crystal & symmetry & system & method & result & lab value \\
\hline
Ni3Ti5 & P4/mmm, No. 123 & -1.2% biaxial strain parallel to (001) & SevenNet-0 (machine-learned potential) & strain energy per atom 1.606 meV/atom; average of the two in-plane principal stresses (tension taken as positive) -1.472 GPa & - \\
Au4Hf & I4/mmm, No. 139 & - & r2SCAN & calculated density 17.67 g/cm^3; mean nearest-neighbour distance 2.848 angstrom; lattice parameter along the a axis 3.560 angstrom; lattice parameter c 14.34 angstrom; mean distance d_avg of the 12 nearest atoms from the Hf site 2.996 angstrom & - \\
Pb2Cs2STe2 & C2/m, No. 12 & - & PBEsol & orientationally averaged effective hole mass (harmonic average) 1.109 m_0 & - \\
FeCuSb & P4/nmm, No. 129 & - & PBEsol & net magnetic moment μ 0.73 μ_B/atom & saturation moment per atom = 0.5667 μB (polycrystal, 2 K, SQUID magnetometry) \\